{"formula": "HgZn3SSe2Te", "sg": "Pmm2, no. 25", "xc": "r²SCAN", "m_h* (harmonic average over directions) [mₑ]": 0.218, "highest zone-center phonon frequency of the computed cell [1/cm]": 307.1, "ΔE_mix vs. Pmm2 Hg4SSe2Te and Pmm2 Zn4SSe2Te [meV per atom]": 13.06}
{"formula": "GaBNP", "sg": "P3m1, no. 156", "case": "biaxially strained by -2.4% in the (0001) plane", "xc": "optB88-vdW", "m_h* (harmonic average over directions) [mₑ]": 0.410}
{"formula": "Na2PH", "sg": "I4mm, no. 107", "xc": "PET-OMAD-S (machine-learned potential)", "formation energy per atom [eV/atom]": -0.33}
{"formula": "TaCuNi", "sg": "P63/mmc", "case": "on the lattice of TaIrNi", "xc": "SCAN+rVV10", "electronic density of states near the Fermi level (within about 0.2 eV) [states/eV per atom]": 0.640, "highest spin moment of any atom [μ_B]": 0.000}
{"formula": "HfZr3Zn2", "sg": "P4mm", "xc": "AM05", "formation energy per atom [eV/atom]": -0.17}
{"formula": "GeSi5C5Sn", "sg": "P3m1, no. 156", "case": "biaxially strained by -0.8% in the (0001) plane", "xc": "PBEsol", "softest optical mode frequency at q = 0 (negative if unstable) [1/cm]": 61.60}
{"formula": "ScCu4Au intermetallic", "sg": "F-43m, no. 216", "case": "using the ScNi4Au cell parameters", "xc": "PBEsol+SOC", "electronic density of states near the Fermi level (within about 0.2 eV) [states/eV per atom]": 0.515}
{"formula": "delafossite LaCuO2", "sg": "R-3m", "xc": "PBEsol", "remark": "without LO-TO splitting", "highest phonon wavenumber at q = 0 (without LO–TO splitting) [1/cm]": 648, "observed": "highest zone-centre phonon 652 cm⁻¹ (3-layer polytype, powder, Raman)"}
{"formula": "Pd2CuSn intermetallic", "sg": "P4/mmm, no. 123", "xc": "r²SCAN", "average volume per atom [Å^3/atom]": 15.4}
{"formula": "PbBeGe2P4", "sg": "I-4, no. 82", "xc": "HSE06", "theoretical bandgap energy [eV]": 0.00}
{"formula": "scandium aluminum arsenide (ScAl4As5)", "sg": "I-4, no. 82", "xc": "PBEsol", "m_h* (harmonic average over directions) [mₑ]": 0.530, "polycrystalline shear modulus in the Voigt-Reuss-Hill approximation [GPa]": 24.16, "polycrystalline Young's modulus (Hill) [GPa]": 64.84, "elastic stiffness c11 [GPa]": 93.95, "elastic stiffness c12 [GPa]": 52.21}
{"formula": "AsNO", "sg": "Cc, no. 9", "case": "using the PNO cell parameters", "xc": "GW (G₀W₀@r2SCAN)", "theoretical bandgap energy [eV]": 4.88}